DFT results

Q: What does r2SCAN give for ordered RuSi0.5Ge0.5 in Fm-3m, cubic (1 + 1 superlattice)?
A: The calculated E_gap is 0.00 eV.
In experiments on RuSi0.5Ge0.5 (alloy, P213), the band gap is 0.2 eV (electrical transport).

Q: What does HSE06@PBE give for Rb2Pt3Se4 in Fmmm, orthorhombic?
A: The calculated E_gap is 1.91 eV.